{"formula": "Pd4InGaAl4", "sg": "C2/m", "case": "-3% uniaxial strain along [001], other dimensions held", "xc": "r2SCAN meta-GGA", "average distance from each atom to its closest neighbor [Å]": 2.499, "shortest Ga–neighbor distance in the first coordination shell [Å]": 2.500, "longest Ga bond length in the first coordination shell [Å]": 2.585}
{"formula": "HfS3", "sg": "P21/m", "case": "[100]–[010] shear strain: +5.4%", "xc": "r²SCANh", "calculated band-gap energy [eV]": 1.77, "experiment": "unstrained HfS3 (monoclinic P2_1/m, P21/m): band gap = 2.45 eV (single crystal, UV-VIS absorption)"}
{"formula": "NbSnPtS6", "sg": "P3m1", "xc": "HSE06+D3(BJ)", "calculated band-gap energy [eV]": 0.00}
{"formula": "Ca2RhAgN", "sg": "P4/mmm", "xc": "SOGGA11", "density of states within about 0.4 eV of the Fermi energy [states/eV per atom]": 0.397}
{"formula": "Zr3S2Se4", "sg": "P-3m1", "xc": "r²SCAN+rVV10", "average volume per atom [Å³ per atom]": 24.7}
{"formula": "Y6AlGaC2", "sg": "Fm-3m", "xc": "GGA-PBEsol", "shear modulus (VRH average) [GPa]": 66.37, "VRH Young's modulus [GPa]": 157.4, "C11 [GPa]": 183.2, "C12 [GPa]": 33.55, "C44 [GPa]": 61.26, "max. Γ phonon freq. (computed cell) [cm^-1]": 504.8}
{"formula": "Ga3PAsSb", "sg": "Imm2", "case": "cell parameters taken from Al3PAsSb", "xc": "sX-LDA", "calculated band-gap energy [eV]": 0.64}
{"formula": "ordered GaP0.25As0.5Sb0.25", "sg": "R3m", "xc": "PET-OMAD-S (machine-learned potential)", "formation enthalpy [eV per atom]": -0.25}